Calculations on monoclinic MoReC₂Se₂ (No. 10) with PBE yield an atomic volume of 16.0 Å³ per atom. With r2SCAN+rVV10, we obtain for rhombohedral HfSi₆C₇ (No. 160) an atomic volume of 11.0 Å³ per atom. With SCAN, we obtain for hexagonal manganese diboride (No. 191) (+2.25% shear deformation between [112̄0] and [0001]) (remark: not the ground state) a net spin moment of 0.71 μB per atom. As measured, unstrained MnB2 (P6/mmm) has a saturation moment per atom of 0.19 μB (per Mn atom, corrected for Mn3B4 impurity). With MACE-MPA-0 (machine-learned potential), we obtain for Mg4ZnO5 (I4/mmm) an arithmetic mean of the Voigt and Reuss shear moduli of 100.6 GPa, a Hill-averaged Young's modulus of 247.6 GPa, an elastic stiffness coefficient c11 of 302.5 GPa, an elastic stiffness coefficient c12 of 56.23 GPa, an elastic stiffness coefficient c13 of 102.4 GPa and an elastic stiffness coefficient c33 of 251.3 GPa. Calculations on cubic ordered GaSb₀.₇₅As₀.₂₅ (No. 215) with PET-MAD-S 1.6 (machine-learned potential) yield a formation energy per atom of -0.27 eV atom⁻¹. Calculations on Au2AgSn3 (R-3c) with PBE yield a calculated bandgap of 0.00 eV. With LAK, we obtain for Fe2P-type barium dichloride (-1.5% strain applied along the [112̄0] axis) a mh* (harmonic average over directions) of 1.264 m_0. Calculations on tetragonal Ag₂InGaS₄ (No. 82) (-0.8% strain applied along the [001] axis) with PBE yield a calculated bandgap of 0.63 eV. Calculations on tetragonal BST 50/50 (No. 107) with PBE yield a length of lattice vector a of 5.605 Å. Calculations on hexagonal titanium(IV) oxide (No. 180) with PET-OMat-S (machine-learned potential) yield an atomic volume of 20.2 Å³ per atom. Experimentally, TiO2 (P42/mnm) has a volume of 10.41 Å³/atom (diffraction). Calculations on Ir (Im-3m) with r2SCAN yield a density of states within about 0.2 eV of the Fermi energy of 1.089 states/eV per atom, an average electron speed at the Fermi level of 5.721 10⁵ m/s, a spin polarization around the Fermi energy of -25.79 %, a highest spin moment of any atom of 0.781 μB and an energy relative to fcc of 622.3 meV/atom. With PBE, we obtain for CaZnAsI (Pmm2) a volumetric mass density of 3.502 g/cm3, an average nearest-neighbour interatomic distance of 2.683 Å, a length of lattice vector a of 4.359 Å, a b lattice parameter of 4.930 Å, a lattice parameter c of 6.780 Å and an average distance from the Zn site to its 2 nearest neighbors of 2.390 Å. Calculations on cubic molybdenum monocarbide (No. 225) with SevenNet-0 (machine-learned potential) yield an arithmetic mean of the Voigt and Reuss shear moduli of 37.13 GPa, a Hill-averaged Young's modulus of 107.7 GPa, an elastic stiffness coefficient c11 of 475.7 GPa, an elastic stiffness coefficient c12 of 295.5 GPa, an elastic stiffness coefficient c44 of 18.50 GPa and a Poisson's ratio from the Hill-averaged bulk and shear moduli of 0.450. As measured, MoC (hexagonal) has a Poisson's ratio of 0.204. With GLLB-SC, we obtain for tetragonal lead scandium tantalum oxide (No. 123) (remark: doubtful) a conduction-band effective mass of 0.59 m_0. Calculations on a 2D sheet of ordered W₀.₅Mo₀.₅Se₂ with PBEsol yield an average nearest-neighbour interatomic distance of 2.529 Å, a z_max − z_min of the atomic positions of 3.745 Å, a length of lattice vector a of 3.242 Å, a b lattice parameter of 5.885 Å and an average distance from the Se site to its 3 nearest neighbors of 2.554 Å. Calculations on monoclinic Ga₆Al₂NP₇ (No. 6) ((100)-plane biaxial strain: +1.6%) with GFN1-xTB (tight binding) yield an E_strain of 4.542 meV/atom and an average in-plane stress (tensile positive) of 2.110 GPa. Calculations on rhombohedral AgCrTe₂ (No. 160) with HSE06 yield a net spin moment of 0.75 μB per atom. Calculations on monoclinic Ge₂SeSO₆ (No. 6) with PBEsol yield a calculated smallest valence-to-conduction band gap at the same k-point of 2.709 eV. With PW91, we obtain for rhombohedral LiAgTa₂O₆ (No. 155) ((0001)-plane biaxial strain: +3%) a calculated bandgap of 2.06 eV. With SCAN, we obtain for trigonal CdMg₂As₂ (No. 164) a formation energy per atom of -0.46 eV atom⁻¹. Calculations on Ti3AlSi (Pm-3m) with r2SCAN yield a density of states within about 0.2 eV of the Fermi energy of 0.772 states/eV per atom. With HSE06@PBE, we obtain for tetragonal BaC2 (I4/mmm) a calculated bandgap of 2.63 eV. Calculations on tetragonal Hf₂NbTiO₈ (No. 111) with LDA (remark: doubtful: it includes the strain energy of another functional's geometry) yield a formation energy per atom of -3.54 eV atom⁻¹. Calculations on rhombohedral InGaMgO₄ (No. 160) with PBEsol yield a length of lattice vector a of 3.345 Å, a lattice parameter c of 25.30 Å, a volumetric mass density of 5.542 g/cm3, an average nearest-neighbour interatomic distance of 1.988 Å, a shortest bond length from In to its first coordination sphere of 2.191 Å and a longest center-to-vertex distance in the In coordination polyhedron of 2.215 Å.